DFT results

crystal & symmetry & case & method & remark & result & measured \\
\hline
O$_{5}$STi & Pnma & pressurized to 3 GPa & PBEsol0 & - & computed energy gap 4.46 eV & - \\
N$_{2}$TaV & P$\bar{6}$m2 & +1.2% (10$\bar{1}$0) biaxial strain & SCAN & doubtful & density of electronic states g(E) within roughly 0.2 eV on either side of the Fermi level 0.062 states/eV per atom & - \\
As$_{4}$Cd$_{3}$Li$_{4}$Zn & P$\bar{4}$3m & pressurized to 6 GPa & PBE+D3 & - & computed energy gap 0.51 eV & - \\
GeO$_{2}$PbTe & I4mm & - & MACE-MPA-0 (machine-learned potential) & - & C$_{11}$ 49.92 GPa; C$_{12}$ 91.92 GPa; C$_{13}$ 17.27 GPa; C$_{33}$ 74.30 GPa; C$_{44}$ 11.59 GPa & - \\
Al$_{2}$O$_{6}$PbZr & P4/mmm & - & HSE06@PBE & - & computed energy gap 3.26 eV & - \\
SiO$_{2}$ (silica) & Ima2 & +1.6% (001) biaxial strain & GLLB-SC & - & CBM effective mass 0.66 m_e & SiO2 (amorphous): electron mass = 0.5 m_e (film, tunnelling effective mass, thermally grown thin oxide, Fowler-Nordheim tunnelling) \\
plattnerite (lead dioxide) & - & uniaxial strain ∥ [110]: -0.8% & PBE & - & cell parameter a 5.057 Å; cell parameter along the c axis 3.460 Å; ρ$_{calc}$ 8.980 g cm⁻³; average nearest-neighbor distance ⟨d$_{NN}$⟩ 2.202 Å; minimum distance from Pb to its nearest neighbors 2.196 Å; first-shell Pb bond distance (max.) 2.212 Å & unstrained PbO2 (P42/mnm): density = 9.4 g/cm³ (298 K); unstrained PbO2 (plattnerite, P42/mnm): a = 4.941, c = 3.374 Å \\
Mo$_{4}$SSe$_{7}$ & Cm & pressurized to 4 GPa & PET-OMAD-S+D3(BJ) (machine-learned potential) & - & volume 17.5 A^3/atom & - \\
Au$_{2}$BiGaO$_{4}$ & P$\bar{3}$m1 & - & HSE06@PBE & - & computed energy gap 0.97 eV & - \\
BN (boron nitride) & P$\bar{6}$m2 & +1.5% shear, axes [1$\bar{1}$00] and [0001] & HSE03 & - & computed energy gap 5.43 eV & unstrained BN (P-6m2): optical gap = 6.04 eV (deep-UV cryogenic micro-photoluminescence of the exciton) \\
SnGe & P63mc & - & PBE & - & minimum optical phonon frequency ω$_{min}$ at the Γ point (imaginary modes negative) 37.98 cm-1 & - \\
Ag$_{3}$Cu$_{2}$GaNi$_{2}$ & Pmmm & pressurized to 6 GPa & WC & - & total DOS at the Fermi energy 0.292 states/eV per atom & - \\
cubic indium phosphide & F$\bar{4}$3m & -1.2% (001) biaxial strain & PBEsol & - & minimum optical phonon frequency ω$_{min}$ at the Γ point (imaginary modes negative) 299.2 cm-1 & - \\
orthorhombic potassium niobate & - & - & PBEsol & - & cell parameter a 3.963 Å; b-axis length 5.681 Å; cell parameter along the c axis 5.698 Å; ρ$_{calc}$ 4.660 g cm⁻³; average nearest-neighbor distance ⟨d$_{NN}$⟩ 2.078 Å; minimum distance from Nb to its nearest neighbors 1.887 Å & a = 3.971, b = 5.697, c = 5.72 Å (diffraction, on the paper's own axes), density = 4.617 g/cm³ (orthorhombic) \\
CGe$_{9}$ & R3m & - & GFN1-xTB (tight binding) & - & density of electronic states g(E) within roughly 0.2 eV on either side of the Fermi level 0.117 states/eV per atom & - \\
Zr2Ti3N5 & C2/m & - & PET-OMAD-S (machine-learned potential) & - & enthalpy of formation -1.92 eV atom⁻¹ & - \\
HfZr3S2Se6 & Pm & - & SevenNet-0+D3(BJ) (machine-learned potential) & without LO-TO splitting & highest Γ-point phonon frequency 305 cm-1 & - \\
AlCo$_{4}$In & P$\bar{6}$m2 & - & PET-OMat-S (machine-learned potential) & - & volume 13.0 A^3/atom & - \\
B$_{2}$FePd & I$\bar{4}$m2 & - & PBE & - & ρ$_{calc}$ 8.274 g cm⁻³; average nearest-neighbor distance ⟨d$_{NN}$⟩ 2.000 Å; cell parameter a 3.063 Å; cell parameter along the c axis 15.73 Å; ⟨d$_{NN}$⟩ (Pd site, 7-fold coordination) 2.369 Å & - \\
RuSiV & F$\bar{4}$3m & at the lattice parameters of VNiSi & PBE & - & density of electronic states g(E) within roughly 0.2 eV on either side of the Fermi level 1.333 states/eV per atom; ⟨v$_{F}$⟩ 2.573 10⁵ m/s & - \\
InPS2Te2 & C2 & -2% biaxial strain in the (001) plane & GW (G0W0 from PBE) & - & computed energy gap 0.82 eV & - \\
AgH$_{2}$Li & Pmn2$_{1}$ & - & HSE06@PBE & - & computed energy gap 2.63 eV & - \\
GaN$_{2}$Sc & P3m1 & at the lattice parameters of AlGaN$_{2}$ & PBE+SOC & - & computed E$_{g}$^dir 3.193 eV & - \\
RhSi (rhodium silicide) & P2$_{1}$/c & -2.25% (001) biaxial strain, out-of-plane dimension fixed & PBE & doubtful & strain energy 24.67 meV/atom & - \\
cubic perovskite thallium manganese fluoride & - & +2.25% [001] uniaxial strain, lateral dimensions fixed & PBE & - & hole effective mass (harmonic mean over directions) 3.321 m_e; maximum atom-resolved spin moment 4.415 μB; strain energy 1.780 meV/atom; uniaxial stress (+ tensile, − compressive) 2.001 GPa & unstrained TlMnF3 (cubic perovskite, Pm-3m): ordered moment = 4.9 μB (for Mn, 4.2 K, neutron diffraction) \\
Ag$_{6}$Al$_{5}$GaO$_{12}$ & P$\bar{3}$1m & - & r2SCAN & - & CBM effective mass 0.49 m_e & - \\
GdAgGe & P-62m & +1.6% biaxial strain in the (0001) plane, other dimensions held & PBEsol & - & total magnetic moment per atom 2.35 μ_B/atom & - \\
MgO$_{6}$Zn$_{5}$ & P3m1 & - & PBE+D3(BJ) & - & volume 12.2 A^3/atom & - \\
Ba$_{2}$La$_{3}$Ni$_{3}$Si$_{4}$ & P$\bar{6}$2m & - & PBE & - & computed E$_{CBM}$ − E$_{VBM}$ over the mesh k-points only (may exceed the true E$_{g}$, taken as 0 if below 0.1 eV) 0.00 eV & - \\
ZnNi2O4 & Fd-3m & - & vdW-DF2 & - & total magnetic moment per atom 0.29 μ_B/atom & - \\
N$_{5}$Sc$_{4}$Y & I4/mmm & +1% [001] uniaxial strain, lateral dimensions fixed & PBE & - & computed energy gap 0.00 eV & - \\
TiCoPt2Al2 & Amm2 & - & PBE & - & cell parameter a 3.960 Å; b-axis length 3.884 Å; cell parameter along the c axis 11.15 Å; ρ$_{calc}$ 10.67 g cm⁻³; average nearest-neighbor distance ⟨d$_{NN}$⟩ 2.594 Å & - \\